| compound | space group | system | experiment | method | remark | calculated bandgap energy [eV] |
|---|---|---|---|---|---|---|
| Ge3Si | Pmn21 | - | - | DFT-r2SCAN | - | 0.4 |
| ZrVN₂ (zirconium vanadium nitride) | R3̄m | - | - | rSCAN | - | 0.0 |
| rhombohedral perovskite cesium germanium iodide | - | (112̄0) in-plane biaxial strain of +0.5% | unstrained CsGeI3 (R3m): band gap 1.63 eV | optB86b-vdW | - | 0.8 |
| 3C-aluminum nitride | - | (111) in-plane biaxial strain of +0.75% | unstrained AlN (zinc blende, F-43m): band gap 5.34 eV (indirect) | GW (G0W0 from PBEsol) | - | 4.7 |
| BaSr2Mn3O9 | P-3m1 | - | - | DFT-PBEsol | not the ground state | 0.0 |
| fluorite-type cobalt disilicide | Fm3̄m | ε_[111] = -1.2%, uniaxial | - | DFT (LDA) | - | 0.0 |
| Ba₂ZrTiO₆ (barium zirconium titanium oxide) | P4/mmm | ε = +2.4% along [110], all other strain components zero | unstrained Ba2ZrTiO6 (alloy, Pm-3m): band gap 3.3 eV (diffuse reflectance) | DFT-HSE06 | - | 3.1 |
| NbRu | Cmmm | - | - | PBE+SOC | - | 0.0 |
| LaAlH₆ (lanthanum aluminum hydride) | R3̄m | - | - | GW (G0W0 from PBE) | - | 3.8 |
| NaLaHf₂Se₆ (sodium lanthanum hafnium selenide) | Amm2 | - | - | PBE0@PBE | - | 1.8 |
| GeHfO₃ | Pm3̄m | under 3 GPa | - | DFT (LDA) | - | 1.5 |
| Pb₂HfSnO₆ (lead hafnium tin oxide) | I4mm | - | - | DFT-r2SCAN | - | 2.9 |
| Zn₆S₅Se | P3m1 | - | - | DFT-PBE | - | 1.7 |
| Si3CGe2 | P3m1 | -3% biaxial strain in the (0001) plane | - | DFT-r2SCAN | - | 0.0 |
| Li₁₂TeMoN₈ | P4̄m2 | - | - | DFT-PBEsol | doubtful | 2.5 |
| SrFCl | P6₃/mmc | - | - | GLLB-SC | - | 10.0 |
| Hf₂TiS₃Se₃ | P3m1 | (0001) in-plane biaxial strain of +2.4% | - | r²SCAN0 | - | 1.7 |
| Sc₂Al₃B₃N₈ | Pm | - | - | DFT-r2SCAN | - | 2.5 |
| BaPbTiSnO₆ | Aem2 | - | - | DFT-PBE | - | 2.8 |
| LaNiZnSi (lanthanum nickel zinc silicide) | Cmmm | - | - | DFT-r2SCAN | - | 0.0 |
| PbBi₂ZrO₆ (lead bismuth zirconium oxide) | R32 | - | - | rSCAN | - | 1.3 |
| PtS (platinum(II) sulfide) | - | 2D form | - | DFT-PBEsol | - | 0.0 |
| TiPtS₂Se₂ | P3̄m1 | +3% biaxial strain in (0001), no Poisson relaxation | - | GFN1-xTB (tight binding) | doubtful: it relaxed to a cell whose proportions differ from the given one's by over 8% | 0.0 |
| Sn2GePb5 | Pmm2 | +3% biaxial strain in the (001) plane | - | DFT-r2SCAN | - | 0.0 |
| NaI | Pm-3m | - | NaI (Fm-3m): band gap 5.86 eV | HSE06@PBE | - | 3.1 |
| zinc-blende GaP | F-43m | - | band gap 2.25 eV (zincblende, indirect) | GW (G0W0 from PBE) | - | 2.2 |
| InGa₃Al₂N₆ (indium gallium aluminum nitride) | Cm | ε_[010] = +1%, uniaxial | - | HSE06@PBE | - | 3.1 |
| CuAsO₂ | Immm | under 4 GPa | - | DFT-PBE | - | 0.7 |
| 4H-SnS2 | P63mc | - | band gap 2.22 eV (4-layer polytype, optical absorption) | GW (G0W0 from PBE) | - | 1.9 |
| h-boron nitride | P6₃/mmc | ε_[11̄00] = -1%, uniaxial | unstrained BN (hexagonal, P63/mmc): band gap 6.4 eV (approximate) | non-SCC DFTB+LJ (tight binding) | - | 3.4 |
| Mn₆GaAgN₂ (manganese gallium silver nitride) | Fm3̄m | - | - | DFT-r2SCAN | - | 0.0 |
| HfO₂ (hafnium oxide) | - | 2D form | - | DFT-PBEsol | - | 4.8 |